Simulation summary

rhombohedral LaMoO3 (R-3c) was studied in r²SCAN+U, where its atomic volume equals 13.4 Å³ per atom. BaSrI3 (Cc) was studied in r²SCAN+rVV10, where its atomic volume equals 41.8 Å³ per atom. Within DFT-r2SCAN, tetragonal La2CdO2Se2 (P42/nmc) is found to have an atomic volume of 22.3 Å³ per atom. Within DFT-r2SCAN, Ca5Bi3Cl (P63/mcm) is found to have an atomic volume of 29.4 Å³ per atom. cubic Cs2Pb2O3 (I213) was studied in DFT-PBE, where its atomic volume equals 28.8 Å³ per atom. Zr3TiCu2 (P4mm) was studied in DFT-r2SCAN, where its atomic volume equals 18.2 Å³ per atom. Within DFT-PBE, O3-NaCrO2 (R-3m) is found to have an atomic volume of 10.4 Å³ per atom. Within r²SCAN+rVV10, SiAs2 (P-3m1) is found to have an atomic volume of 22.2 Å³ per atom. When SiAs2 (Pa-3) is measured, the volume is 18.21 Å³/atom (diffraction). Within DFT-r2SCAN, tetragonal TiCo4Be2Si (I4/mmm) is found to have an atomic volume of 10.0 Å³ per atom. Within DFT-r2SCAN, rhombohedral Zr2Pd3CuIn2 (R3m) is found to have an atomic volume of 17.5 Å³ per atom. RhIrPt (P4mm) was studied in DFT-r2SCAN, where its atomic volume equals 14.4 Å³ per atom. orthorhombic NbBe4Al (Cmmm) was studied in DFT-r2SCAN, where its atomic volume equals 10.8 Å³ per atom. Within DFT-r2SCAN, α-BiB3O6 is found to have an atomic volume of 11.4 Å³ per atom. When it is measured, the volume is 11.13 Å³/atom (diffraction). CsYbI3 (Pnma) was studied in DFT-r2SCAN, where its atomic volume equals 45.8 Å³ per atom. orthorhombic NiPdSi (Pnma) (spin polarisation off) was studied in DFT-r2SCAN, where its atomic volume equals 12.4 Å³ per atom. tetragonal Ba3WN4 (P-421c) (spin polarisation off) was studied in DFT-PBE, where its atomic volume equals 20.4 Å³ per atom. Within DFT-PBE, monoclinic NbIr2B2 (Cc) (spin polarisation off) is found to have an atomic volume of 11.7 Å³ per atom. Within DFT-r2SCAN, Nb5Al4C8 (R-3m) is found to have an atomic volume of 11.2 Å³ per atom. tetragonal Co5Be2P (I4/mmm) was studied in DFT-r2SCAN, where its atomic volume equals 9.7 Å³ per atom. monoclinic ThSbO (C2/m) was studied in DFT-r2SCAN, where its atomic volume equals 21.9 Å³ per atom. rhombohedral CdRe3N6 (R3) was studied in DFT-PBE, where its atomic volume equals 13.3 Å³ per atom. Within DFT-r2SCAN, orthorhombic HoAlSn (Cmcm) is found to have an atomic volume of 23.2 Å³ per atom. Within DFT-PBE, tetragonal Ti2RhIr (I4/mmm) is found to have an atomic volume of 15.0 Å³ per atom. tetragonal LiRaSeF (P4/nmm) was studied in DFT-HSE06, where its atomic volume equals 22.9 Å³ per atom.